Calculated properties

compound; space group; case; theory; remark; result; expt.
tetragonal CrNb2N3; I4/mmm, tetragonal; -; LAK; -; calculated Eg 0.00 eV; -
cubic Pd12Ta; Im-3, cubic; -; GGA-PBEsol; -; "Poisson's ratio (Hill) 0.380; polycrystalline longitudinal elastic wave velocity vl 4.557 km/s; polycrystalline transverse sound velocity 2.004 km/s; Debye temperature from elastic constants 271.6 K"; -
SrO; P63/mmc; -; AM05; doubtful; bulk modulus B0 72 GPa; SrO (Fm-3m): bulk modulus 88 GPa (ultrasonic pulse-echo)
Cr7Se8; C2/m; -; GGA-PBEsol; -; mean atomic volume 17.5 Å³/atom; volume 18.64 Å³/atom (diffraction)
ZrNi3Ge2Si2; Pm; -; SevenNet-l3i5 (machine-learned potential); -; "isotropic shear modulus μ (Hill approximation) 44.29 GPa; isotropic Young's modulus in the Voigt–Reuss–Hill (VRH) scheme 118.0 GPa; Poisson's ratio (Hill) 0.333; polycrystalline longitudinal elastic wave velocity vl 5.126 km/s; polycrystalline transverse sound velocity 2.568 km/s; Debye temperature from elastic constants 351.8 K"; -
monoclinic MoTiSe2Te2; C2/m, monoclinic; -; vdW-DF2; -; E_f -0.50 eV/atom; -
triclinic Sn2S3Se; P-1, triclinic; -; rev-vdW-DF2; -; mh* (harmonic average over directions) 1.625 m₀; -
tetragonal NiCs2BrCl5; I4mm, tetragonal; +2.4% (001) biaxial strain, out-of-plane dimension fixed; MS0; doubtful; mh* (harmonic average over directions) 2.341 m₀; -